Task: estimate the r²SCAN result for Ca$_{2}$SnTe$_{3}$ (P$\bar{3}$m1).
Answer: theoretical smallest direct gap 1.611 eV

As measured, bulk As2O3 (monoclinic, P21/c) has a band gap of 4.0 eV.
Q: What does HSE06+D3 give for a sheet of As2O3 (C2) (1 layer)?
A: The theoretical smallest direct gap is 5.558 eV.

Task: estimate the HSE result for the (11-20) surface of ScInSe2 (R-3m) (9.6 Å film).
Answer: theoretical smallest direct gap 1.350 eV

Task: estimate the N12-SX result for Cs2SnZn2Te4 (C2/m).
Answer: theoretical smallest direct gap 1.456 eV

Task: estimate the HISS result for In$_{2}$Ga$_{4}$Te$_{5}$Se (Cm).
Answer: theoretical smallest direct gap 1.788 eV and hole effective mass m$_{h}$* harmonically averaged over directions 0.391 m₀

Task: estimate the EV93 result for the (101) face of Ba$_{3}$Lu$_{2}$O$_{6}$ (I4/mmm) (12.6 Å film).
Answer: theoretical smallest direct gap 2.178 eV

Q: What does BEEF-vdW give for Al5P2As3 (C2)?
A: The theoretical smallest direct gap is 2.055 eV.

Task: estimate the HSE result for the (100) surface of HgZnSeTe (Pmn21) (8.5 Å film).
Answer: theoretical smallest direct gap 1.889 eV

Task: estimate the mTASK result for the (010) face of Mg$_{3}$SeTe$_{2}$ (Cc) (6.7 Å film).
Answer: theoretical smallest direct gap 4.034 eV

Q: What does r²SCAN give for BeAg2SnS4 (I-4, no. 82)?
A: The theoretical smallest direct gap is 1.411 eV.

In experiments on CaAlSiN3 (orthorhombic, Cmc21), the band gap is 4.91 eV.
Task: estimate the HSE result for CaAlSiN$_{3}$ (P2$_{1}$).
Answer: theoretical smallest direct gap 4.782 eV and hole effective mass m$_{h}$* harmonically averaged over directions 1.684 m₀

As measured, SiBiTe3 (R-3) has a band gap of 0.25 eV (infrared absorption edge).
Q: What does DFT-LDA give for SiBiTe3 (P-31m)?
A: The theoretical smallest direct gap is 0.546 eV.

Task: estimate the HSE result for the (010) face of In$_{5}$N$_{2}$P$_{3}$ (Cm) (3.9 Å film).
Answer: theoretical smallest direct gap 2.463 eV

Q: What does optB86b-vdW give for SrZrO3 (C2/c)?
A: The theoretical smallest direct gap is 4.283 eV.

Q: What does HSEsol give for Sr$_{2}$Sn (Pnma)?
A: The theoretical smallest direct gap is 0.577 eV.

Q: What does HSE give for the (11-20) surface of Pb3Sn2Se4Te (R3m) (4.3 Å film)?
A: The theoretical smallest direct gap is 1.826 eV.

Q: What does r2SCAN+D3(BJ)-ATM give for CdHg2Se2Te (Cmc21) (remark: doubtful: the gap is so narrow that the bands may be crossed or inverted)?
A: The theoretical smallest direct gap is 0.036 eV.

Q: What does HSE give for Pb4SSeTe2 (C2/m)?
A: The theoretical smallest direct gap is 1.031 eV.

Task: estimate the HSE03 result for a sheet of SiTe2 (P21/c) (2 layers).
Answer: theoretical smallest direct gap 1.933 eV

Q: What does HSEsol give for YLuO3 (R3c)?
A: The theoretical smallest direct gap is 5.928 eV.

Task: estimate the DFT-LDA result for the (010) surface of In2AlAs2Sb (Cm) (10.8 Å film).
Answer: theoretical smallest direct gap 0.848 eV

Q: What does DFT-LDA give for RbLi2BiCl6 (R-3, no. 148)?
A: The theoretical smallest direct gap is 3.676 eV.

Q: What does HISS give for the (11$\bar{2}$0) face of InGaNAs (R3m) (3.7 Å film)?
A: The theoretical smallest direct gap is 2.664 eV.

Task: estimate the HSE result for the (001) surface of Ba2PN3 (P-1) (12.5 Å film).
Answer: theoretical smallest direct gap 2.888 eV

Q: What does TASK give for an atomically thin sheet of Ga$_{6}$Te$_{5}$Se (Cm) (1 layer)?
A: The theoretical smallest direct gap is 2.309 eV.

Task: estimate the r²SCAN result for a film, in (11$\bar{2}$0) orientation, of MgSn$_{2}$As$_{2}$ (about 8 Å thick (on the ordered crystal's own axes), with Pb for the outermost Sn).
Answer: theoretical smallest direct gap 0.328 eV

Q: What does HSE give for the (100) surface of YAgSe2 (P-421m) (13.2 Å film)?
A: The theoretical smallest direct gap is 2.264 eV.

Q: What does HSE give for SnGe (P21)?
A: The theoretical smallest direct gap is 0.534 eV.

As measured, LaNbO4 (C2/c) has an optical gap of 4.35 eV (from a fit that allows for excitons, at an unstated temperature, by diffuse reflectance, on a powder).
Q: What does r²SCAN give for LaNbO$_{4}$ (Cmc2$_{1}$)?
A: The theoretical smallest direct gap is 3.602 eV.

Task: estimate the r2SCAN+rVV10 result for a sheet of ZrTi2Sn2S10 (C2/m) (1 layer).
Answer: theoretical smallest direct gap 1.167 eV

Task: estimate the GGA-PBEsol result for the (010) face of YScTe$_{3}$ (P2$_{1}$/m) (6.3 Å film).
Answer: theoretical smallest direct gap 0.744 eV

Q: What does HSE give for the (001) face of KNO$_{2}$ (P2$_{1}$/c) (10.1 Å film)?
A: The theoretical smallest direct gap is 4.601 eV.